Q: What does PBE0 give for RbCsI2Se6 [Pm] (remark: doubtful)?
A: The theoretical band-gap energy is 1.47 eV.

Q: What does DFT-r2SCAN give for TaTiW3 [I4mm, tetragonal]?
A: The mean atomic volume is 16.3 A^3/atom.

Task: estimate the CAM-B3LYP result for AgCuAl2Te4 [I-4, tetragonal] (+1% (100) biaxial strain).
Answer: theoretical Eg (direct) 4.498 eV

Q: What does DFT-r2SCAN give for antiperovskite Ca3AuN (uniaxial [001] strain of -2.4%)?
A: The D(E) averaged from about 0.2 eV below to about 0.2 eV above EF is 0.494 states/eV per atom, the total energy per atom referenced to zero strain is 4.630 meV per atom and the σ_uniaxial (tensile > 0) is -2.844 GPa.

Task: estimate the DFT-HSE06 result for rock-salt columbium carbide (uniaxial [111] strain of +0.75%).
Answer: D(E) averaged from about 0.2 eV below to about 0.2 eV above EF 0.286 states/eV per atom, mean magnitude of the group velocity on the Fermi surface 10.31 10⁵ m/s, total energy per atom referenced to zero strain 1.052 meV per atom and σ_uniaxial (tensile > 0) 3.909 GPa

Task: estimate the DFT-r2SCAN result for Fr3HF2 [P-3m1].
Answer: static dielectric constant ε0 9.8

Q: What does HSE06+D3(BJ) give for Al2S3 (dialuminum trisulfide) [C2/m, monoclinic] (ε_biax = -3% in the (001) plane, all other strains zero)?
A: The lowest q = 0 optical phonon frequency ν_opt (minus sign if imaginary) is 27.38 cm⁻¹.

Task: estimate the MS-B86bl result for ReSn2S2Se4 [P3m1, trigonal].
Answer: theoretical band-gap energy 0.00 eV

Task: estimate the HISS result for BAl3N2P2 [P3m1, trigonal].
Answer: lowest q = 0 optical phonon frequency ν_opt (minus sign if imaginary) -434.3 cm⁻¹

Task: estimate the rSCAN result for NaLiTe [F-43m].
Answer: mean atomic volume 28.2 A^3/atom
As measured, NaLiTe (Pnma) has a volume of 25.07 Å³/atom (diffraction).

Q: What does DFT-r2SCAN give for B20 PtAl (uniaxial [111] strain of +1.2%)?
A: The mean atomic volume is 14.6 A^3/atom.

Task: estimate the DFT (LDA) result for Ge13C [I-4m2].
Answer: mean atomic volume 20.1 A^3/atom